First-principles data

formula  space group  theory  result  experiment
YTiPd<sub>6</sub>  Pmm2  r²SCAN  average volume per atom 16 A^3/atom  -
PtSbS  P2<sub>1</sub>3  BEEF-vdW  theoretical energy gap 0.0 eV  band gap = 0 eV (a metal, no gap)